Simulation summary

Ta5Cr3 [P4/mmm] | HSE06 | density of states within about 0.2 eV of the Fermi energy: 0.862 states/eV per atom
Ir4Rh4Zn4MgAl3 [P-42m] | HSE06 | V/N: 13 Å^3/atom
HfZr7C4As [R3m] | PBEsol | elastic stiffness constant C33: 181.8 GPa | elastic stiffness constant C44: 64.16 GPa | VRH Poisson's ratio: 0.239 | polycrystalline P-wave velocity: 5.884 km s⁻¹ | transverse elastic wave velocity in the polycrystal: 3.444 km s⁻¹ | elastic Debye temperature θD: 440.1 K
Y2Si2O7 (YPS) [Fd-3m], -1% strain applied along the [110] axis | r2SCAN | V/N: 10 Å^3/atom; vs observed: unstrained Y2Si2O7 (C2/m): volume 12.92 Å³/atom (280 K, diffraction)
MnFePd2 [I4/mmm] | PBEsol (remark: not the ground state; doubtful: it relaxed to a cell whose proportions differ from the given one's by over 8%) | polycrystalline P-wave velocity: 5.122 km s⁻¹ | transverse elastic wave velocity in the polycrystal: 2.617 km s⁻¹ | elastic Debye temperature θD: 364.8 K
Rh6Zn3Al2Ga [Cmmm] | HSE06 | V/N: 13 Å^3/atom
Rh5GaP [P4/mmm] | HSEsol | density of states within about 0.2 eV of the Fermi energy: 0.395 states/eV per atom
anti-CdI2-type dititanium monoxide, +0.5% strain applied along the [0001] axis | PBEsol | V/N: 12 Å^3/atom
Fe2Ni9Si [P4/mmm] | r2SCAN | E_f: -0.2 eV atom⁻¹
B8 magnesium telluride, -0.5% strain applied along the [1-100] axis | LDA | electron band mass: 0.26 mₑ
Ga5Al2As4Bi3 [R3m] | r2SCAN | D_calc: 5.933 g cm⁻³ | mean nearest-neighbor separation: 2.530 Å | lattice parameter a: 4.215 Å | lattice parameter c: 72.52 Å | average of the 4 shortest interatomic distances from the Bi site: 2.675 Å
In4Se3S2 [C2/m] | TM (remark: doubtful: it includes the strain energy of another functional's geometry) | E_f: -0.5 eV atom⁻¹